Calculated properties

| Crystal | Space group | System | Theory | Volume per atom [Å³/atom] | experiment |
|---|---|---|---|---|---|
| In2AlAs2Bi | Imm2 | - | r2SCAN meta-GGA | 29.5 | - |
| Zr2AuZn | Pmmm | - | OFR2 | 18.6 | - |
| ZnScGaSe2STe | P1 | - | r2SCAN meta-GGA | 27.4 | - |
| Cd7S4TeSe2 | Cm | - | r²SCAN+D4 | 27.3 | - |
| Ag4InGaO8 | I-4 | - | MACE-MPA-0 (machine-learned potential) | 12.1 | - |
| SnGe | P3m1 | at 4.5 GPa | HSE06 hybrid DFT | 27.0 | - |
| Mg3ZnGe2O8 | R-3m | - | rigid-ion Morse (force field) | 10.3 | - |
| Cu2ZnSnSe4 | I-42m | +1% biaxial strain in the (110) plane | HISS | 23.4 | unstrained Cu2ZnSnSe4 (I-42m): volume = 22.93 Å³/atom (diffraction) |
| MgCdSn2P2As2 | P1 | +1.5% uniaxial strain along [100] | r2SCAN meta-GGA | 26.7 | - |
| BaCaCu2Ga2 | P-3m1 | - | r2SCAN meta-GGA | 23.1 | - |
| LiCaCl3 | R3c | - | DFT (PBEsol) | 22.6 | - |
| La2AgC | R-3m | - | MACE-MPA-0 (machine-learned potential) | 25.0 | - |
| HfZrTiTeO5 | P1 | - | BEEF-vdW | 18.7 | - |
| Cd4S3O | Cm | - | DFT (PBEsol) | 22.4 | - |
| Sc2TiB6 | P6/mmm | - | r2SCAN meta-GGA | 9.5 | - |
| Zr2Fe2Al | Immm | -3% uniaxial deformation along [100] | r2SCAN meta-GGA | 16.0 | - |